First-principles data

I1 S1 Sc1 (space group #59), cell and ions relaxed in r2SCAN+rVV10 by CAM-B3LYP -> calculated VBM–CBM gap 5.31 eV
B4 Mn3 (space group #71) by revPBE+D3 -> volume per atom 7.7 Å^3/atom; vs experiment: volume 8.24 Å³/atom (diffraction)